Crystal  Space group  Case  Method  Result  experimental value
NbMo2Al  P4/mmm  -  DFT (LDA)  electronic density of states near the Fermi level (within about 0.4 eV) 0.943 states/eV per atom  -
CuO  P42/mmc  -  DFT-r2SCAN  electronic density of states near the Fermi level (within about 0.4 eV) 0.566 states/eV per atom; shear modulus (VRH average) 24.16 GPa; VRH Young's modulus 69.12 GPa; elastic stiffness constant C11 228.2 GPa; elastic stiffness constant C12 88.14 GPa; elastic stiffness constant C13 139.2 GPa  CuO (C2/c): shear modulus 47 GPa (polycrystal, measured elastic data extrapolated to full density), Young's modulus 125 GPa (polycrystal, measured elastic data extrapolated to full density)
SrPt3B  P4mm  -  vdW-DF3-opt1  electronic density of states near the Fermi level (within about 0.4 eV) 0.358 states/eV per atom  -
ordered AlP0.5Sb0.5  No. 166  -  rMS-RPBEl  electronic density of states near the Fermi level (within about 0.4 eV) 0.348 states/eV per atom  -
MgPd3  No. 59  -  DFT (LDA)  electronic density of states near the Fermi level (within about 0.4 eV) 0.794 states/eV per atom  -
ordered PdPtSi0.5Ge0.5  No. 156  periodic 2/2 multilayer  DFT-r2SCAN  electronic density of states near the Fermi level (within about 0.4 eV) 0.298 states/eV per atom  -
Ba2Sr2Hg3Ga  No. 6  periodic 2/2 multilayer  r2SCAN+D3(BJ)-ATM  electronic density of states near the Fermi level (within about 0.4 eV) 0.782 states/eV per atom  -
Pd2AlCu  Pmmm  3 + 3 superlattice  DFT-HSE06  electronic density of states near the Fermi level (within about 0.4 eV) 0.193 states/eV per atom  -
tetragonal CrB  I41/amd  -  DFT-HSE06  electronic density of states near the Fermi level (within about 0.4 eV) 0.391 states/eV per atom  -
BaCa2Zn2Cd2  No. 166  -  DFT-HSE06  electronic density of states near the Fermi level (within about 0.4 eV) 0.656 states/eV per atom  -
Y3PtZn2  No. 123  -  WC  electronic density of states near the Fermi level (within about 0.4 eV) 0.662 states/eV per atom  -
Ni2PdPtSi2  No. 99  periodic 1/1 multilayer  LAK  electronic density of states near the Fermi level (within about 0.4 eV) 0.188 states/eV per atom  -